We ran PBE on a MoCoSi(110) slab (F4̄3m) (3.9-Å-thick slab) and found that its specific surface energy is 2.08 J m⁻².

When Cu₃TaSeS₃ (R3m) is calculated with PET-OMat-S (machine-learned potential), the polycrystalline transverse sound velocity is 2.117 km s⁻¹ and the elastic-constant Debye temperature TD is 250.9 K.

We ran PBE on SnGeSi₄O₁₂ (C222) (remark: doubtful: it includes the strain energy of another functional's geometry) and found that its alloy formation enthalpy from the C222 parent compounds GeSi₂O₆ and SnSi₂O₆ is 3.303 meV per atom.

We ran PBE on Mo substituting for Ti in ZrTiN2 (R-3m) (1 in 7) and found that its cell length a is 3.150 Å, its c lattice constant is 15.24 Å, its avg. dopant–NN distance (6 neighbors) is 2.233 Å and its change in average atomic volume is 0.207 %.

We ran PBE+D3(BJ) on an As dopant on a Se site (As_Se) (site 3 of 4) in TiSnSe₄ (P3m1) (site fraction 1/16) (remark: doubtful) and found that its ΔE_sub is 1.43 eV.

When a BaHgPb(001) slab (C2/m) (12.2-Å-thick slab) is calculated with PBEsol, the vacuum work function is 2.84 eV.

When A15 Nb₃Pt (Pm3̄n) is calculated with PBE, the V/N is 17.4 A^3/atom. Experimentally, it has a volume of 17.13 Å³/atom (diffraction).

When a phenacite-type Ge₃N₄(0001) slab (7.7-Å-thick slab) is calculated with PBE (remark: doubtful: it includes the strain energy of another functional's geometry), the specific surface energy is 1.92 J m⁻².

We ran r2SCAN+rVV10+SOC on WMo₂Si₆ (C222) (remark: doubtful: it includes the strain energy of another functional's geometry) and found that its enthalpy of formation is -0.39 eV atom⁻¹.

We ran r²SCAN on RuPt₃ (Imm2) (remark: doubtful: it includes the strain energy of another functional's geometry) and found that its enthalpy of formation is 0.11 eV atom⁻¹.

We ran r²SCAN on a PbSnTe₂(110) slab (P4/mmm) (12.7-Å-thick slab) and found that its ionization energy is 4.32 eV.

We ran PBE+D3(BJ) on a S dopant on a Se site (S_Se) (site 1 of 2) in gamma-InSe (R3m) (site fraction 1/14) and found that its ΔE_sub is -0.22 eV.

When the (110) surface of 3C-SiC (F-43m) (9.3 Å film, hydrogen-capped) is calculated with PET-OMat-S+D3(BJ) (machine-learned potential), the E_surf with the bulk solid and H₂ molecules as reference states is 0.105 J m⁻².

We ran PBEsol on a TaAs(100) slab (I4₁md) (3.4-Å-thick slab) and found that its avg. NN distance rNN is 2.515 Å, its distance between the top and bottom atomic planes of the slab is 4.933 Å and its shortest nearest-neighbor distance is 2.474 Å.

We ran PBE on a Re(0001) slab (P6₃/mmc) (11.2-Å-thick slab) and found that its specific surface energy is 2.75 J m⁻².

When a Ge dopant on a Ga site (Ge_Ga) (site 2 of 3) in Ga₃AlO₆ (R3) (16.7% Ge doping) is calculated with r²SCAN, the cell length a is 4.961 Å, the c lattice constant is 13.50 Å, the avg. dopant–NN distance (6 neighbors) is 2.103 Å and the change in average atomic volume is 2.615 %.

We ran HSEsol on a B₂NP(112̄0) slab (R3m) (8.7-Å-thick slab) and found that its theoretical lowest direct band-gap energy E_dir is 1.865 eV.

We ran PBE+D3(BJ) on an As dopant on a Se site (As_Se) (site 1 of 2) in In₃GaSe₂S₂ (P3m1) (site fraction 1/8) and found that its cell length a is 3.884 Å, its c lattice constant is 16.18 Å, its avg. dopant–NN distance (3 neighbors) is 2.616 Å and its change in average atomic volume is -0.728 %.

When a NbTiO₄(100) slab (I4̄m2) (7.8-Å-thick slab) is calculated with PBE, the theoretical bandgap is 0.00 eV.

When Ge₉Si₂₅P₂ (Cm) (pair arrangement: intermediate) is calculated with GFN1-xTB (tight binding), the pair interaction energy E_int (negative values indicate attraction) is 0.556 eV.

When a CdSbS₂Br(010) slab (C2/m) (7.8-Å-thick slab) is calculated with HSE06@PBE, the theoretical lowest direct band-gap energy E_dir is 2.665 eV.

We ran LDA on an InAlPAs(112̄0) slab (R3m) (8.1-Å-thick slab) and found that its conduction band minimum below the vacuum level is 4.32 eV.

When Ba₃Pd₆P₃SbAs₂ (Cm) is calculated with PET-OMAD-S (machine-learned potential), the V/N is 21.2 A^3/atom.

When Hg₃PbS₄ (Pm3̄m) is calculated with SCAN, the D(E) averaged from about 0.4 eV below to about 0.4 eV above EF is 0.223 states/eV per atom.

We ran PBE on a face-centered cubic Cu(001) slab (21.7-Å-thick slab) and found that its avg. NN distance rNN is 2.563 Å, its distance between the top and bottom atomic planes of the slab is 19.94 Å and its shortest nearest-neighbor distance is 2.537 Å.

We ran PBEsol on Sc₃Ga₂B₄Al₃N₁₂ (P3) and found that its enthalpy of formation is -0.96 eV atom⁻¹.

We ran PBE on a TiMoAl₆(010) slab (C2/m) (7.6-Å-thick slab) and found that its vacuum work function is 4.39 eV.

When a HfSnS₄(110) slab (Imma) (10.3-Å-thick slab) is calculated with optB88-vdW, the conduction band minimum below the vacuum level is 5.29 eV.

When a neutral Rh vacancy (V_Rh) in LiRh (P6̄m2) (Li-rich case, periodic cell with 36 atoms) is calculated with LDA (remark: doubtful: it includes the strain energy of another functional's geometry), the formation energy is 1.83 eV.

When a neutral Al-on-Ti antisite (Al_Ti) in TiTaAl₆ (Cmmm) (32-atom cell, μi = μi(pure element)) is calculated with PBEsol, the formation energy is 2.55 eV.

When the (11-20) surface of In3AsSb2 (P3m1) (4.5 Å film) is calculated with revPBE, the ionization energy is 4.64 eV.

When a CoNiCu₂Al₆(112̄0) slab (P3m1) (8.1-Å-thick slab) is calculated with PBEsol (remark: doubtful), the D(E) averaged from about 0.2 eV below to about 0.2 eV above EF is 0.414 states/eV per atom.